{"formula": "ordered Ta₀.₅Nb₀.₅W₃", "sg": "P4/mmm", "xc": "PBEsol+DMFT", "long-time d-shell moment in the paramagnet (maximum over sites) [μB]": 0.000, "maximum instantaneous local moment of a d shell [μB]": 1.692, "mass enhancement m*/m": 1.007}
{"formula": "Mo₄W₅", "sg": "P-3m1", "xc": "HISS+SOC", "atomic volume [Å^3/atom]": 15.6}
{"formula": "BaAuGe3", "sg": "I4mm", "xc": "WC", "N(E) within ~0.2 eV of E_F [states/eV per atom]": 0.254}
{"formula": "Ti₄ZnInN₂", "sg": "P-6m2", "case": "ε_[1-100] = -3%, uniaxial", "xc": "PET-MAD-S 1.6 (machine-learned potential)", "atomic volume [Å^3/atom]": 13.4}
{"formula": "SrSnNb₂O₈", "sg": "C2/m", "xc": "SevenNet-0 (machine-learned potential)", "formation energy from the elements [eV/atom]": -2.45}
{"formula": "MnSe", "sg": "I-4m2", "xc": "DFT-HSE06", "atomic volume [Å^3/atom]": 25.8, "measured": "MnSe (P63mc): volume 24.70 Å³/atom (diffraction)"}
{"formula": "Al5P4Sb", "sg": "I-4m2", "xc": "PET-OMAD-S (machine-learned potential)", "remark": "without LO-TO splitting", "top zone-centre optical mode [cm⁻¹]": 444}
{"formula": "CoNiSi₂", "sg": "Pmn2₁", "xc": "rSCAN", "remark": "doubtful: it includes the strain energy of another functional's geometry", "formation energy from the elements [eV/atom]": -0.46}
{"formula": "TiNb₂RuN₂", "sg": "Imm2", "xc": "DFT-PBEsol", "formation energy from the elements [eV/atom]": -0.85}
{"formula": "dreyerite (BiVO₄)", "xc": "HSE03", "theoretical energy gap [eV]": 3.48}
{"formula": "CuAg", "sg": "P4/nmm", "xc": "HSEsol", "theoretical energy gap [eV]": 0.00}
{"formula": "KTaO₃", "sg": "Pm-3m", "case": "+3.6% shear deformation between [001] and [110]", "xc": "DFT-PBEsol", "remark": "without LO-TO splitting", "top zone-centre optical mode [cm⁻¹]": 544, "measured": "unstrained KTaO3 (cubic perovskite, Pm-3m): highest zone-centre phonon 838 cm⁻¹ (232 K, infrared reflectance)"}
{"formula": "ZrScRh10", "sg": "C2/m", "case": "-1.5% uniaxial strain along [100]", "xc": "DFT-r2SCAN", "remark": "without LO-TO splitting", "top zone-centre optical mode [cm⁻¹]": 251}
{"formula": "HP-Bi₂O₃", "case": "-1.6% (10-10) biaxial strain", "xc": "DFT-r2SCAN", "atomic volume [Å^3/atom]": 15.7, "measured": "unstrained Bi2O3 (P-421c): volume 16.88 Å³/atom (diffraction)"}
{"formula": "wurtzite CdSe", "case": "-1% (0001) biaxial strain", "xc": "optB86b-vdW", "theoretical energy gap [eV]": 0.46, "measured": "unstrained CdSe (P63mc): band gap 1.7 eV (300 K)"}
{"formula": "CaCo₂Ge₂", "sg": "I4/mmm", "xc": "DFT-PBEsol", "formation energy from the elements [eV/atom]": -0.52}